TlInF3 (space group C2/m) by vdW-DF3-opt1 -> calculated smallest direct gap 2.405 eV
potassium hexahydridosilicate (K2SiH6) (space group P-3m1, #164), (11-20) facet, film thickness 7.9 Å by DFT-r2SCAN -> calculated smallest direct gap 1.827 eV
Cd2ZnSe3(10-10) surface (space group P31m, #157), film thickness 6.3 Å by GW (G0W0 from r2SCAN) -> calculated smallest direct gap 3.837 eV [measured: bulk Cd2ZnSe3 (alloy, P63mc): band gap 1.99 eV (295 K, photoluminescence)]
GaAl2AsSb2 (space group Cm), (010) surface, 4.2 Å film by DFT-HSE06 -> calculated smallest direct gap 2.152 eV
ordered Mg0.5Cd0.5S, (010) thin film, approximately 13 Å thick, with Sn on the outermost Mg sites by MS1 -> calculated smallest direct gap 1.829 eV
ZnBi2F12 (space group P-1), sheet, 2 layers by HSE06+D3(BJ) -> calculated smallest direct gap 4.423 eV
silver antimony disulfide (AgSbS2) (space group P2/c, #13), (010) facet, film thickness 11.4 Å by DFT-PBEsol -> calculated smallest direct gap 0.440 eV [measured: bulk AgSbS2 (miargyrite, monoclinic, Cc): band gap 1.72 eV (powder, diffuse reflectance spectroscopy)]
Ag2GeS2Te(100) surface (space group Imm2, #44), film thickness 4.1 Å by DFT-HSE06 -> calculated smallest direct gap 2.385 eV
Hf2CN4(11-20) surface (space group P-3m1, #164), film thickness 8.8 Å by DFT-PBEsol -> calculated smallest direct gap 2.054 eV
Cs2CdGeTe4(100) surface (space group I-42m, #121), film thickness 18.0 Å by HISS+SOC -> calculated smallest direct gap 1.746 eV
Ga2AlAsSe3(010) surface (space group Cm, #8), film thickness 5.8 Å by r2SCAN+D3(BJ)-ATM (remark: doubtful: the cell's symmetry or starting geometry may have kept it from a lower structure) -> calculated smallest direct gap 0.803 eV
In2Ga2S5Se(100) surface (space group C2, #5), film thickness 18.6 Å by DFT-HSE06 (remark: doubtful: the cells may differ in a second way, such as a distortion that only some of them made, so their differences needn't come from the stated change) -> calculated smallest direct gap 1.939 eV
Cs2Te3 (space group Immm, #71) by DFT-HSE06 -> calculated smallest direct gap 1.289 eV
indium(II) bromide (InBr2) (space group Pnna, #52), (001) facet, film thickness 5.2 Å by DFT-HSE06 -> calculated smallest direct gap 3.942 eV
vanadium(III) nitride (VN) (space group I4_1md, #109) by HISS -> calculated smallest direct gap 0.886 eV
iridium diphosphide (IrP2) (space group P2_1/c, #14) by HISS -> calculated smallest direct gap 2.451 eV